Benchmark for Gd6Mg23C (Fm-3m)

### Volume
| source | value | notes |
|---|---|---|
| expt. | 24.47 Å³/atom | 298 K, diffraction |
| PBE+U | 24.3 Å³/atom | calculated |
| DFT-r2SCAN | 24.15 Å³/atom | calculated |

### Lattice constant a
| source | value | notes |
|---|---|---|
| expt. | 14.32 Å | 298 K, diffraction |
| PBE+U | 14.29 Å | calculated |